{"compound": "Sc3In2N5", "space_group": "C2/m, no. 12", "method": "PBE", "density [g/cm³]": 5.953, "mean distance to the nearest neighbour [Å]": 2.248, "lattice constant a [Å]": 10.28, "lattice constant b [Å]": 4.592, "lattice constant c [Å]": 7.244, "β of the conventional cell [°]": 134.8}
{"compound": "AuCoSn2", "space_group": "P3m1, no. 156", "method": "r2SCAN", "density of states within about 0.4 eV of the Fermi level [states/eV per atom]": 0.622}
{"compound": "ScCuSTe", "space_group": "Pmm2, no. 25", "method": "PET-OMat-S (machine-learned potential)", "volume [Å³ per atom]": 22}
{"compound": "CSi5", "space_group": "P3m1, no. 156", "method": "PBEsol", "density of states within about 0.2 eV of the Fermi level [states/eV per atom]": 0.129}
{"compound": "damiaoite (PtIn2)", "system": "+2% biaxial strain in the (001) plane", "method": "PBEsol", "density of states within about 0.2 eV of the Fermi level [states/eV per atom]": 0.388, "mean Fermi velocity [10⁵ m/s]": 11.12, "energy relative to the unstrained cell [meV/atom]": 6.989, "mean in-plane stress, positive in tension [GPa]": 2.568}
{"compound": "Mg3ZnF8", "space_group": "Imm2, no. 44", "method": "PBE", "formation energy [eV per atom]": -3.3}
{"compound": "Cs3Bi2", "space_group": "C2/c, no. 15", "system": "+1% uniaxial strain along [100]", "method": "MACE-MPA-0 (machine-learned potential)", "volume [Å³ per atom]": 54, "measured": "unstrained Cs3Bi2 (C2/c): volume = 50.91 Å³/atom (293 K, diffraction)"}
{"compound": "In2NAs", "space_group": "R3m, no. 160", "system": "+1% biaxial strain in the (11-20) plane", "method": "PBE", "volume [Å³ per atom]": 23}
{"compound": "rock salt hafnium(III) nitride", "system": "+3.6% biaxial strain in the (111) plane", "method": "PBE", "density of states within about 0.2 eV of the Fermi level [states/eV per atom]": 0.315, "mean Fermi velocity [10⁵ m/s]": 10.38, "mean in-plane stress, positive in tension [GPa]": 15.18}
{"compound": "Si3C2Ge", "space_group": "Cmc21, no. 36", "system": "at 4 GPa", "method": "SCAN", "remark": "doubtful", "density of states within about 0.4 eV of the Fermi level [states/eV per atom]": 0.197}
{"compound": "Al3P2As", "space_group": "P3m1", "method": "PBEsol", "mean electron effective mass [electron masses]": 0.32}
{"compound": "Ge4SSe2Te", "space_group": "Pm", "system": "+2% biaxial strain in the (001) plane", "method": "rev-vdW-DF2", "volume [Å³ per atom]": 25}
{"compound": "Pb4AsTe2Br", "space_group": "P1", "system": "P1 order", "method": "LDA", "remark": "doubtful: it includes the strain energy of another functional's geometry", "energy relative to the C2/m order [meV/atom]": -1.158}
{"compound": "Ge2C3", "space_group": "R3m, no. 160", "method": "LDA", "volume [Å³ per atom]": 11}
{"compound": "NbCrSi", "space_group": "P-62m", "method": "PET-OMat-S (machine-learned potential)", "volume [Å³ per atom]": 14}
{"compound": "NiSi", "space_group": "Pmmn", "system": "-0.75% uniaxial strain along [100]", "method": "LDA", "lowest optical phonon at the zone centre (negative if imaginary) [cm⁻¹]": 178.7}
{"compound": "ScPbPBr2", "space_group": "P-6m2, no. 187", "system": "at 3 GPa", "method": "HSEsol", "theoretical smallest direct gap [eV]": 1.372}
{"compound": "titanium(IV) oxide-II", "space_group": "Pbcn, no. 60", "system": "+0.5% biaxial strain in the (010) plane", "method": "Buckingham (force field)", "energy relative to the unstrained cell [meV/atom]": 0.597, "mean in-plane stress, positive in tension [GPa]": 1.883}
{"compound": "Mg2Cd6S3Se5", "space_group": "Cm", "method": "MACE-MPA-0 (machine-learned potential)", "formation energy [eV per atom]": -0.8}
{"compound": "Mn2PCl", "space_group": "P3m1", "method": "rVV10", "density [g/cm³]": 3.491, "mean distance to the nearest neighbour [Å]": 2.350, "lattice constant a [Å]": 3.898, "lattice constant c [Å]": 6.373, "mean distance from the Cl site to its 3 nearest neighbours [Å]": 2.499}
{"compound": "MgLaScO4", "space_group": "I4mm", "method": "HSE06", "theoretical smallest direct gap [eV]": 4.444}
{"compound": "SrPd2As2", "space_group": "P4/nmm", "method": "PBEsol", "remark": "doubtful", "density of states within about 0.2 eV of the Fermi level [states/eV per atom]": 0.499}
{"compound": "BC2N", "space_group": "P2221, no. 17", "system": "at 2 GPa", "method": "PW91", "theoretical band gap [eV]": 2.2, "measured": "BC2N (phase not stated) at ambient pressure: band gap = 2.0 eV"}
{"compound": "Ta2PdSe6", "system": "sheet", "method": "PBEsol", "lattice constant a [Å]": 3.348, "lattice constant b [Å]": 18.75, "mean distance to the nearest neighbour [Å]": 2.518, "height between the outermost atoms [Å]": 3.908, "shortest distance from Pd to its first shell of neighbours [Å]": 2.448, "longest distance from Pd to its first shell of neighbours [Å]": 2.450}
{"compound": "B2 ScAg", "space_group": "Pm-3m", "method": "PET-OMat-S (machine-learned potential)", "bulk modulus [GPa]": 77}
{"compound": "B3Al5N8", "space_group": "Pm, no. 6", "method": "PBEsol", "mean distance from the B site to its 4 nearest neighbours [Å]": 1.665}
{"compound": "BiFeO3 (bismuth iron oxide)", "space_group": "R3c, no. 161", "system": "no spin", "method": "LDA+U", "density of states within about 0.2 eV of the Fermi level [states/eV per atom]": 0.614}
{"compound": "Pb2Ge2Se3Te3", "space_group": "Cm, no. 8", "system": "-3% biaxial strain in the (001) plane", "method": "rVV10", "density of states within about 0.2 eV of the Fermi level [states/eV per atom]": 0.627, "energy relative to the unstrained cell [meV/atom]": 5.930, "mean in-plane stress, positive in tension [GPa]": -0.959}
{"compound": "Zn2SSe", "space_group": "P-4m2, no. 115", "system": "+1% biaxial strain in the (001) plane", "method": "Stillinger-Weber (force field)", "energy relative to the unstrained cell [meV/atom]": 1.338, "mean in-plane stress, positive in tension [GPa]": 0.996}
{"compound": "Cu2PbO2", "space_group": "C2/c", "method": "r2SCAN", "remark": "doubtful: it includes the strain energy of another functional's geometry", "formation energy [eV per atom]": -0.8}
{"compound": "RbKAu2", "space_group": "Fm-3m, no. 225", "system": "at 2 GPa", "method": "MACE-MPA-0 (machine-learned potential)", "lowest optical phonon at the zone centre (negative if imaginary) [cm⁻¹]": 35.28}
{"compound": "YSi2 (yttrium disilicide)", "space_group": "P6/mmm, no. 191", "system": "on the lattice of YGa2", "method": "PBEsol", "theoretical band gap [eV]": 0.0, "measured": "unstrained YSi2 (phase not stated): band gap = 0 eV (metallic, no gap)"}